Calculated properties

crystal, symmetry, system, theory, remark, result, lab value
ordered Na0.5Li0.5Cl, P4/mmm, -, "r2SCAN, of the electrons alone, at long wavelengths", -, index of refraction (n) 1.605; optical birefringence 0.000, -
Ba2HgZnS4, P21, -, r2SCAN meta-GGA, -, formation energy -1.5 eV per atom, -
RbICl4, C2/c, -, r2SCAN+rVV10, -, computed band gap 2.6 eV, -
barium trisulfide, P-42_1m, -, r2SCAN+rVV10, -, computed Kane energy parameter of the lowest vertical band-to-band transition 0.72 eV, -
Cs2CdTiSe4, Imm2, -, r2SCAN meta-GGA, -, computed Kane energy parameter of the lowest vertical band-to-band transition 0.00 eV, -
CsPbF3, Pnma, -, r2SCAN meta-GGA, -, ρ_calc 5.93 g/cc; cohesive energy per atom 3.93 eV per atom, CsPbF3 (Pm-3m): density 6 g/cm³
Rb2NaSbCl6, I4/m, -, r2SCAN+rVV10, -, net magnetization 0.0 Bohr magnetons per atom, -
Cs2NbAsO2, Cmc2_1, temperature: 300, "Boltzmann equation in PET-MAD, on a structure that the potential relaxed and DFT didn't", -, "MLIP-BTE ⟨κ_lat⟩ at 300 K 0.44 W/m·K; κph at 300 K along the most thermally conductive direction, from the BTE using a machine learning potential (MLP) 0.54 W/m·K; lattice contribution to the thermal conductivity at 300 K, minimized over direction (Boltzmann equation, ML interatomic potential) 0.37 W/m·K; anisotropy factor κ_lat(max)/κ_lat(min) at T = 300 K from the BTE with MLIP force constants 1.46; Tr(κL)/3 of the isotope-pure crystal at 300 K from the phonon Boltzmann equation with an ML interatomic potential 0.45 W/m·K; MLIP-predicted mean relative line width of the phonon modes at 300 K from the Peierls-Boltzmann equation 7.6 %", -
potassium gallium disulfide, I-42d, "gap: HSE06, wavelength: 1064, thickness: 500", DFT (PBE), -, computed Kane energy parameter of the lowest vertical band-to-band transition 1.93 eV, -
Gd2SnSe2I4, P-3m1, -, r2SCAN+rVV10, -, ρ_calc 5.52 g/cc; formation energy with respect to competing phases 38 meV/atom; cohesive energy per atom 4.00 eV per atom, -
Zn4SbBr5, Pmm2, -, HSE06 hybrid DFT, -, computed minimum direct energy gap 1.21 eV, -
high cristobalite (silicon(IV) oxide), -, -, "r2SCAN, averaged at 300 K", -, avg. mh* 1.79 m₀, -
gadolinium(III) fluoride, P6_3/mmc, -, r2SCAN meta-GGA, the magnetic order is undecided, largest site-resolved magnetic moment 6.88 μB; Js 1.69 T; min(E_non-FM) − EFM 0.0 meV per magnetic atom, "GdF3 (Pnma): saturation moment per atom 1.75 μB (powder, 2 K, VSM magnetometry)"
BaSnO2, C2/c, -, r2SCAN meta-GGA, -, effective mass of electrons 0.58 m₀, -
MgCdSn2P4, Pc, -, r2SCAN meta-GGA, -, atomic volume 25 Å^3/atom, -
BeSb2, I4_1/amd, -, r2SCAN+rVV10, -, ρ_calc 5.42 g/cc; cohesive energy per atom 3.15 eV per atom; DOS(EF) 0.028 per eV per atom, -
scheelite strontium tungsten oxide, I4_1/a, -, HSE06 hybrid DFT, -, net magnetization 0.0 Bohr magnetons per atom, -
delafossite palladium cobalt oxide, -, -, DFT (PBEsol), -, electrical resistivity at 300 K 4 micro-ohm cm, "resistivity 3.05 μΩ cm (in the basal plane, 295 K, ion-beam-patterned bars)"
PaSnN3, R3c, -, HSE06 hybrid DFT, -, computed minimum direct energy gap 3.29 eV, -
Hg4I, P6/mmm, -, r2SCAN+rVV10, -, net magnetization 0.0 Bohr magnetons per atom, -
BaN6, P63/m, "wavelength: 800, thickness: 10", "PBEsol, from the optical spectrum", -, Drude plasma energy ħω_p 1.26 eV, -
PbLaBiO4, I4mm, -, r2SCAN meta-GGA, -, ρ_calc 8.02 g/cc; formation energy with respect to competing phases 52 meV/atom, -
LiZrAs, Pnma, -, r2SCAN meta-GGA, -, ρ_calc 5.68 g/cc; cohesive energy per atom 4.35 eV per atom; DOS(EF) 0.337 per eV per atom, -
PO2, Pnma, -, HSE06 hybrid DFT, -, formation energy -1.9 eV per atom, -